Computed values

- Zr5Os3O [#193]: DFT-r2SCAN atomic volume 17.1 Å³ per atom
- RbCoF4 [#123]: r²SCAN+U atomic volume 15.7 Å³ per atom
- LiCrCl2F2 [#113]: r²SCAN+U atomic volume 15.8 Å³ per atom
- GdAg4Si2 [Cmmm]: DFT-r2SCAN atomic volume 18.2 Å³ per atom
- LuCu2ScO4 [P-3m1]: r²SCANh atomic volume 13.6 Å³ per atom
- Mn2Rh4PtAlB2 [#26]: DFT-r2SCAN atomic volume 12.6 Å³ per atom
- K3Pt2O4 [#63]: DFT-r2SCAN atomic volume 18.0 Å³ per atom [experiment: volume 18.21 Å³/atom (diffraction)]
- CsAs4O6F [#1]: r²SCAN+rVV10 atomic volume 18.2 Å³ per atom